Computed values

Q: What does HSE06 hybrid DFT give for CaRhSiN (space group P4/nmm)?
A: The density of states N(E) averaged over approximately EF ± 0.2 eV is 0.122 states/eV per atom.

Q: What does DFT (PBEsol) give for CdCN2 (space group R-3m, no. 166)?
A: The calculated lowest direct bandgap is 2.412 eV.

Q: What does BLYP+D3 give for Hg5S2Se3 (space group R3m, no. 160)?
A: The cell volume per atom is 27 A^3/atom.

Q: What does r2SCAN0 give for CsCl-type CsI (pressure: 2 GPa)?
A: The calculated lowest direct bandgap is 6.024 eV.
In the lab, CsI (Pm-3m) at ambient pressure shows an optical gap of 5.88 eV (9 K, three-photon spectroscopy).

Task: estimate the HSE06 hybrid DFT result for α-cristobalite SiO2 (space group P4_12_12, no. 92).
Answer: a-axis lattice constant 5.073 Å, c 7.093 Å, crystal density 2.186 g/cc, mean nearest-neighbor separation 1.609 Å, shortest Si–X distance (X in the first shell) 1.609 Å and longest Si bond length in the first coordination shell 1.609 Å
Experiment gives it a = 4.97, c = 6.93 Å (low cristobalite) and a density of 2.26 g/cm³ (cristobalite, X-ray density, phase in fly ash sintered at 1200 C, X-ray diffraction).

Q: What does DFT (PBEsol) give for A15 Nb3Si (space group Pm-3n) (+1% uniaxial strain along [110], other dimensions held)?
A: The density of states N(E) averaged over approximately EF ± 0.2 eV is 1.333 states/eV per atom, the strain energy is 1.589 meV atom⁻¹ and the uniaxial tensile stress (negative in compression) is 2.948 GPa.

Task: estimate the DFT (PBEsol) result for NiZnSi (space group Imma).
Answer: density of states N(E) averaged over approximately EF ± 0.2 eV 0.477 states/eV per atom, GH 61.11 GPa, E_Hill 159.9 GPa, Voigt-Reuss-Hill Poisson ratio ν_VRH 0.308, vL (polycrystal) 5.984 km s⁻¹ and vt (polycrystal) 3.151 km s⁻¹

Task: estimate the HSE06 hybrid DFT result for Rb2MnCl4 (space group I4/mmm, no. 139).
Answer: maximum local spin moment 4.591 μ_B
Experiment gives it an ordered moment of 4.4 μB (tetragonal, for Mn, 4.2 K).

Task: estimate the HSE06 hybrid DFT result for BaAuGa3 (space group I4mm, no. 107).
Answer: lowest zone-center optical phonon frequency (negative if imaginary) 67.51 cm^-1

Q: What does TPSSh give for Mg2ZnCdPt2O8 (space group Imm2, no. 44)?
A: The calculated energy band gap is 2.1 eV.

Q: What does AM05 give for Li3NbSeTe3 (space group R3m, no. 160)?
A: The formation energy per atom is -0.6 eV atom⁻¹.

Q: What does SevenNet-0 (machine-learned potential) give for Mg3GeSe4 (space group I-42m, no. 121)?
A: The cell volume per atom is 28 A^3/atom.

Q: What does HSE06 hybrid DFT give for ScAgCuIn (space group F-43m, no. 216) (ε_biax = -1% in the (001) plane)?
A: The calculated energy band gap is 0.0 eV.

Task: estimate the HSE06+D3(BJ) result for TiO3 (space group Cmcm).
Answer: calculated energy band gap 3.9 eV

Q: What does DFT (PBEsol) give for CsDyS2 (space group P6_3/mmc, no. 194)?
A: The cell volume per atom is 28 A^3/atom.

Q: What does WC give for AgGaSe2O8 (space group C2/m, no. 12) (ε_biax = -3% in the (001) plane)?
A: The calculated lowest direct bandgap is 1.619 eV.